Sn4S5Se3 (Cm, No. 8), -3% biaxial strain in the (001) plane, other dimensions held; PET-MAD-S 1.6 (machine-learned potential); E_strain: 16.43 meV atom⁻¹; direction-averaged in-plane stress σip (positive for tension): -3.811 GPa
Pb2NiN2 (I4/mmm, No. 139); DFT (PBEsol); N(E) within ~0.2 eV of EF: 0.756 states/eV per atom
PdNi (R-3m, No. 166), -2% biaxial strain in the (0001) plane; MACE-MPA-0 (machine-learned potential); E_strain: 12.33 meV atom⁻¹; direction-averaged in-plane stress σip (positive for tension): -7.860 GPa
B20 cobalt monogermanide; vdW-DF (remark: without LO-TO splitting); top zone-centre optical mode: 288 1/cm
Ca3GeO (Pm-3m), on the lattice of Ca3PbO; revPBE+D3(BJ) (remark: without LO-TO splitting); top zone-centre optical mode: 297 1/cm
Ti2N2O (Cmc21, No. 36); MACE-MPA-0 (machine-learned potential); bulk elastic modulus: 70 GPa
tantalum nitride (TaN) (P63/mmc, No. 194), -3% biaxial strain in the (0001) plane; PET-OMat-S (machine-learned potential) (remark: without LO-TO splitting); top zone-centre optical mode: 554 1/cm
aluminum tantalate (AlTaO4) (Cmmm, No. 65), at 15 GPa; SevenNet-0 (machine-learned potential); mean atomic volume: 9.9 Å³/atom [experiment: AlTaO4 (C2/m) at ambient pressure: volume 11.73 Å³/atom (diffraction)]
HfZrTi2O8 (C2/m), -0.5% biaxial strain in the (100) plane; r2SCAN meta-GGA; hole eff. mass (directional harmonic avg.): 2.005 m_e; E_strain: 0.640 meV atom⁻¹; direction-averaged in-plane stress σip (positive for tension): -1.597 GPa
ZnB4Sn (Pmmm, No. 47), at 16 GPa; DFT (PBEsol); maximum first-shell bond length around tin: 2.523 Å; relative change in volume ΔV/V0: -9.020 %
SbB5N6 (P-6m2, No. 187); PBE+D3(BJ); E_form: 0.68 eV atom⁻¹
GaS, sheet, -0.75% uniaxial strain in its plane, at right angles to a shortest lattice vector; WC; theoretical min. direct gap: 2.878 eV
TaW2MoS8 (Pmm2, No. 25), +6.75% shear strain between [100] and [001]; DFT-LDA; theoretical VBM–CBM gap: 0.00 eV
monoclinic Nb6C5 (C2/m, No. 12), +2.4% biaxial strain in the (001) plane; DFT (PBEsol); mean atomic volume: 12.3 Å³/atom [experiment: unstrained Nb6C5 (C2/m): volume 12.00 Å³/atom (diffraction)]
HfGe3O8 (P-4m2, No. 115), at 12 GPa; HSE06@PBE; theoretical VBM–CBM gap: 4.46 eV
TaSn3Se8 (P2/m, No. 10), +1% biaxial strain in the (010) plane; PBE+D3(BJ); mean atomic volume: 25.5 Å³/atom
TiTa2NbC4 (C2/m); PET-MAD-S 1.6 (machine-learned potential); mean atomic volume: 10.9 Å³/atom
LuGdO3 (P3m1, No. 156), on the lattice of LaGdO3; HSE03; theoretical VBM–CBM gap: 4.73 eV
B1 cesium hydride; DFT (PBEsol); mean atomic volume: 30.7 Å³/atom [experiment: volume 32.40 Å³/atom (diffraction)]
gallium (Ga) (Cmce, No. 64), -1.6% uniaxial strain along [010]; DFT (PBEsol); unit-cell parameter a: 4.523 Å; length of lattice vector b: 7.524 Å; c-axis lattice parameter: 4.526 Å; density: 6.014 g cm⁻³; avg. NN distance rNN: 2.481 Å; minimum first-shell distance around Ga: 2.481 Å [experiment: Ga (Cmce): a = 4.521, b = 7.662, c = 4.527 Å (293 K, on the paper's own axes); unstrained Ga (complex, Cmce): density 5.91 g/cm³ (298 K)]
Ba2ZrTiO6 (P4/mmm, No. 123), +3% uniaxial strain along [110], other dimensions held; revTPSS; E_strain: 10.34 meV atom⁻¹; stress along the uniaxial loading direction (positive for tension): 8.277 GPa
Ge3Si3N8 (R3, No. 146); DFT (PBE) (remark: doubtful); hole eff. mass (directional harmonic avg.): 1.479 m_e
Pb2Zn2Se3Te (Pm, No. 6); DFT (PBEsol); hole eff. mass (directional harmonic avg.): 0.643 m_e
Al7P3As4 (C2, No. 5), +2% biaxial strain in the (001) plane; HSE06@PBE; theoretical VBM–CBM gap: 1.99 eV